Within PBE+D3(BJ), monoclinic NiPS3 [C2/m] is found to have a largest spin moment on one atom of 1.078 μB. Experimentally, it has an ordered moment of 1.05 μB (monoclinic layered honeycomb, for Ni, quoted from earlier experiment). gamma-HMnO2 [P21/c] was studied in PBE+U, where its largest spin moment on one atom equals 3.833 μB. Within HSE06, a two-dimensional crystal of FeNiI4 is found to have a largest spin moment on one atom of 3.550 μB. Within BLYP, monoclinic HfTi2VO8 [Pm] is found to have a largest spin moment on one atom of 0.890 μB. Within RPBE, Cs2ReCl6 [Fm-3m] is found to have a largest spin moment on one atom of 2.223 μB. A neutral W-site vacancy in a sheet of ordered W0.5Mo0.5Se2 (calculated in a cell of 36 atoms) was studied in PBEsol, where its largest spin moment on one atom equals 0.160 μB. Within PBEsol, a two-dimensional crystal of rhombohedral MnGeCl6 [R3] (2 layers thick) is found to have a largest spin moment on one atom of 4.270 μB. A thin (11-20)-oriented layer of NaCrSe2 (thickness: approx. 8 Å, indexing: ordered cell) was studied in HSE06, where its largest spin moment on one atom equals 3.260 μB. A (100)-oriented surface of tetragonal TiVO4 [P-421m] (6.8 Å thick film) was studied in PW91, where its largest spin moment on one atom equals 1.480 μB. Within PW91, Ruddlesden-Popper Sr2MnO4 is found to have a largest spin moment on one atom of 2.526 μB. Experiment gives it an ordered moment of 2.42 μB (K2NiF4 type, for Mn, along c, neutron diffraction). A neutral Mn vacancy in MnO [R-3m] (28-atom cell) was studied in PBE, where its largest spin moment on one atom equals 4.343 μB. Within PBE, antiperovskite Mn3GaC [Pm-3m] is found to have a largest spin moment on one atom of 1.367 μB. As measured, it has an ordered moment of 1.8 μB (for Mn, neutron diffraction). A neutral Ga-site vacancy (site 1 of 5) in trigonal Ga5AlP6 [P3m1] (calculated in a cell of 48 atoms) was studied in PBE, where its largest spin moment on one atom equals 0.243 μB. Within PBE, C15 DyAl2 is found to have a largest spin moment on one atom of 4.633 μB. Measurements on DyAl2 (Fd-3m) find an ordered moment of 9.5 μB (C15, for Dy, neutron diffraction). hexagonal GdCl3 was studied in r²SCAN, where its largest spin moment on one atom equals 6.766 μB. A neutral Be-site vacancy in rhombohedral BeSiP2 [R3m] (calculated in a cell of 52 atoms) was studied in HSE06, where its largest spin moment on one atom equals 0.190 μB. A neutral Ge interstitial in trigonal Ge2Bi2Te5 (calculated in a cell of 36 atoms) was studied in LDA, where its largest spin moment on one atom equals 0.000 μB. Ge substituting for Al in wurtzite AlN [P63mc] (under +2.4% of biaxial strain in the (0001) plane, 1 in 36) was studied in r²SCAN, where its largest spin moment on one atom equals 0.149 μB. Within HSEsol, orthorhombic MnFeSSe [Pmm2] is found to have a largest spin moment on one atom of 3.638 μB. Within PBEsol+D3(BJ), a neutral Cd-site vacancy in trigonal CdTe [P3m1] (calculated in a cell of 36 atoms) is found to have a largest spin moment on one atom of 0.000 μB. A two-dimensional crystal of rhombohedral GeCrTe3 [R-3] (2 layers thick) was studied in LDA, where its largest spin moment on one atom equals 3.456 μB. Within r²SCAN, orthorhombic Na2CuO2 [Immm] is found to have a largest spin moment on one atom of 0.566 μB. Within PBE, the (101) surface of GdFe2Sb2 [I4/mmm] (3.8 Å film) is found to have a largest spin moment on one atom of 6.703 μB. Within SCAN, a Ge substitutional on N in rhombohedral ordered Sc0.5In0.5N [R-3m] (on 1 of 14 sublattice sites) is found to have a largest spin moment on one atom of 0.239 μB. Within LDA, trigonal Ti12Si12C23As [P3m1] (remark: doubtful) is found to have a largest spin moment on one atom of 0.000 μB. Within HSE06, a two-dimensional crystal of monoclinic VSnS4 [P2/m] (3 layers thick) is found to have a largest spin moment on one atom of 1.144 μB. Within r²SCAN+D3(BJ), a Bi substitutional on Te (site 2 of 3) in a sheet of ordered Sb2Se1.5Te1.5 (16.7% Bi doping) is found to have a largest spin moment on one atom of 0.085 μB. Within LDA+U, a (100)-oriented surface of tetragonal VNbO4 [I-4m2] (3.9 Å thick film) is found to have a largest spin moment on one atom of 1.708 μB. Within LDA, rhombohedral Co2TiSnO6 [R3] is found to have a largest spin moment on one atom of 2.518 μB. Within PBEsol, a (11-20)-oriented surface of O3-type NaCrS2 [R-3m] (5.3 Å thick film) is found to have a largest spin moment on one atom of 2.844 μB. NiClBr [R3m] was studied in r²SCAN, where its largest spin moment on one atom equals 1.530 μB. Within HSE03, a neutral Si vacancy (site 2 of 3) in open-framework Si (Si24) (calculated in a cell of 60 atoms) is found to have a largest spin moment on one atom of 0.000 μB.